Within revPBE+D3(BJ), 6H-cadmium diiodide (P-3m1, trigonal) is found to have a calculated Eg of 2.52 eV. Experimentally, CdI2 (phase not stated) has a band gap of 3.48 eV.
A sheet of Si3H (with Cl for the outermost H) was studied in DFT (PBEsol), where its calculated Eg equals 0.82 eV.
Within rVV10, CsCl-type MgRh (110) (11.0 Å film) is found to have a calculated Eg of 0.00 eV.
Within DFT-LDA, ZrMn2 Laves phase is found to have a calculated Eg of 0.00 eV.
rock-salt BaS (Fm-3m) was studied in GW (G0W0@PBE), where its calculated Eg equals 3.43 eV. Experimentally, it has a band gap of 3.78 eV.
Within PBE+D3(BJ), NaAlGe (sodium aluminum germanide) (P4/nmm, tetragonal) is found to have a calculated Eg of 0.00 eV.
anyuiite (AuPb2) was studied in DFT (PBE), where its calculated Eg equals 0.00 eV. As measured, it has a band gap of 0 eV (a metal, no gap).
Ge2SbAlSe5 (P3m1) was studied in HSE06 hybrid DFT, where its calculated Eg equals 0.66 eV.
intermetallic Ag2CuAl2 (001) (Immm, orthorhombic) (6.8 Å film) was studied in AM05, where its calculated Eg equals 0.00 eV.
Within HSEsol, a slab model of the (001) surface of scandium(III) nitride (ScN) (about 9 Å thick) is found to have a calculated Eg of 1.01 eV.
Within DFT-LDA, a 2D form of BiSb3Se4Te2 (Pm, monoclinic) (2 layers) is found to have a calculated Eg of 0.45 eV.
Within PBE+rVV10L, a 2D form of Fe2PBr (P4mm, tetragonal) (2 layers) is found to have a calculated Eg of 0.00 eV.
A (100) slab of In2AlAs3 (indium aluminum arsenide) (I-4m2, tetragonal) (8.4 Å film) was studied in HSE06@PBE, where its calculated Eg equals 1.65 eV.
Within HSE06@PBE, a sheet of MgBrI (P3m1) (3 layers) is found to have a calculated Eg of 4.24 eV.
The (11-20) surface of AsP (R3m) (12.7 Å film) was studied in DFT-LDA (remark: doubtful: the gap is so narrow that the bands may be crossed or inverted), where its calculated Eg equals 0.09 eV. As measured, bulk AsP (alloy, Cmce) has a band gap of 0.23 eV (FTIR absorption).
Within HSE06@PBE, a 2D form of InGaSSe (R3m, rhombohedral) (3 layers) is found to have a calculated Eg of 1.60 eV.